## phenacite-type germanium nitride, (11-20)-plane biaxial strain: +2%
r²SCAN results
mean atomic volume: 12.7 Å³/atom

## InPt2Sc3 (#123)
r²SCAN results
mean atomic volume: 19.4 Å³/atom

## TiPtGe2 (Pmc21), -1.5% uniaxial strain along [010]
PBEsol results
mean atomic volume: 16.3 Å³/atom

## delafossite CuInO2 (R-3m)
r²SCAN results
mean atomic volume: 13.7 Å³/atom
expt.: volume 13.60 Å³/atom (diffraction)

## Ba2O4Ta (#139)
r²SCAN+rVV10 results
mean atomic volume: 15.9 Å³/atom

## Ca2Ag2PbSn3 (Cm), at 0.5 GPa
r²SCAN results
mean atomic volume: 25.4 Å³/atom

## Ge6TiZr2 (#21)
HSEsol results
mean atomic volume: 16.8 Å³/atom

## YCrO3 (Pnma), +1.6% uniaxial strain along [100]
PET-OMat-S (machine-learned potential) results
remark: not the ground state
mean atomic volume: 11.4 Å³/atom

## BiLu5Se4 (#71)
PBEsol results
mean atomic volume: 22.9 Å³/atom

## ordered ScP0.5Sb0.5 (#194)
SCAN results
mean atomic volume: 21.9 Å³/atom

## In2NbO8Ta (#3), (010)-plane biaxial strain: -1.2%
PBEsol results
mean atomic volume: 11.9 Å³/atom

## C4H10Se (#1), (010)-plane biaxial strain: +1%
rVV10 results
mean atomic volume: 9.3 Å³/atom

## alpha-chromium, (001)-plane biaxial strain: -0.5%
MEAM (force field) results
mean atomic volume: 11.9 Å³/atom
expt.: unstrained Cr (Im-3m): volume 11.99 Å³/atom (diffraction)

## Ga2In (#139)
HSE12s results
remark: doubtful: the k-mesh, or the interpolation on it, may be too coarse
mean atomic volume: 21.4 Å³/atom

## NOTi6 (#148)
SevenNet-l3i5 (machine-learned potential) results
mean atomic volume: 14.1 Å³/atom

## GaHfN4Zr2 (#10)
SevenNet-l3i5 (machine-learned potential) results
mean atomic volume: 11.8 Å³/atom

## MnP-type molybdenum monoarsenide, uniaxial strain ε = -0.75% along [010]
PET-MAD-S 1.6 (machine-learned potential) results
mean atomic volume: 16.3 Å³/atom

## As3BIn4Sb2 (#160), (11-20)-plane biaxial strain: +1.5%
PET-OMat-S (machine-learned potential) results
mean atomic volume: 29.2 Å³/atom

## CaORu2S5 (#8), uniaxial strain ε = +1% along [100]
CHGNet 0.3.0 (machine-learned potential) results
mean atomic volume: 17.1 Å³/atom

## Al2GaN4Sc (#65)
SevenNet-l3i5 (machine-learned potential) results
mean atomic volume: 9.6 Å³/atom

## NNbO2Pb (#123), under 3 GPa pressure
LDA results
mean atomic volume: 12.8 Å³/atom

## ordered InAs0.2Sb0.8 (#160)
PET-OMat-S (machine-learned potential) results
mean atomic volume: 35.2 Å³/atom

## GeS4Se6Sn4 (#156), uniaxial strain ε = +1.2% along [0001]
rev-vdW-DF2 results
mean atomic volume: 24.5 Å³/atom

## Hf5VC6 (C2/m)
PBEsol results
mean atomic volume: 11.7 Å³/atom